| Crystal | Space group | lab value | Method | Cell volume per atom [Å3/atom] |
|---|---|---|---|---|
| orthorhombic Sn7TiO16 | Immm, #71 | - | r2SCAN | 11.9 |
| rhombohedral Y2N | R-3m, #166 | - | r²SCAN+rVV10 | 20.9 |
| orthorhombic CuScSi | Pnma, #62 | - | r2SCAN | 15.5 |
| L12 Pd3Ti | - | volume = 13.94 Å³/atom (diffraction) | r2SCAN | 14.8 |
| tetragonal Zn16Hg7Mg8CaS32 | P-42m, #111 | - | r²SCANh | 21.9 |
| monoclinic In2GeS4 | C2/m, #12 | - | r2SCAN | 22.4 |
| monoclinic SnO5S | C2/c, #15 | - | r²SCANh | 13.1 |
| V3MoO6 | R3 | - | HSE06 | 10.4 |
| CaCoC2 | Amm2 | - | r2SCAN | 12.4 |
| tetragonal BeCd4Se5 | I-4, #82 | - | LDA | 24.5 |
| Pd4Ag7Au | P1 | - | r²SCAN+rVV10 | 16.1 |
| LuCrO4 | I41/amd | volume = 12.71 Å³/atom (diffraction) | HSE06 | 12.7 |
| monoclinic Zr12ZnCa7O32 | Cm, #8 | - | r2SCAN | 14.3 |
| orthorhombic GaSb3O6 | Cmc2_1, #36 | - | r²SCAN+rVV10 | 15.4 |
| hexagonal ZnSe | P6_3mc, #186 | ZnSe (F-43m): volume = 22.76 Å³/atom (diffraction) | r²SCAN+rVV10 | 22.4 |
| orthorhombic ScS2H | Cmc2_1, #36 | - | vdW-DF3-opt2 | 19.3 |